Calculated properties

crystal & space group & functional & result & measured \\
\hline
CsMnCoAs2 & P4/mmm & r2SCAN meta-GGA & density 5.53 g/cm^3; energy relative to the most stable decomposition products 21 meV per atom; cohesive energy 3.35 eV atom⁻¹; density of states at the Fermi level 0.44 per eV per atom & - \\
Bi2ZnBa2 & Pmmn & r2SCAN meta-GGA & volume per atom 38.4 Å^3/atom & Bi2ZnBa2 (Ibam): volume 36.96 Å³/atom (200 K, diffraction) \\
Li7Ag5S6 & C2 & r2SCAN+rVV10 & volume per atom 17.0 Å^3/atom & - \\
ZnWK4P4 & I222 & DFT (PBE) & formation energy -0.43 eV atom⁻¹ & - \\
Al11Ni2Ti3 & I4/mmm & r2SCAN meta-GGA & calculated energy band gap 0.00 eV & - \\
NiHg2K2Se4 & C2/m & r2SCAN+rVV10 & volume per atom 29.7 Å^3/atom & - \\
Li2SiAs2 & I-42d & HSE06 with spin-orbit coupling & HSE06 direct–fundamental gap difference including SOC 0.00 eV; HSE06 band gap reduction due to spin-orbit coupling 0.02 eV & - \\
Rb2TeO3 & P-3m1 & HSE06 hybrid DFT & calculated E_g (direct) 4.98 eV; density 4.01 g/cm^3; energy relative to the most stable decomposition products 12 meV per atom & - \\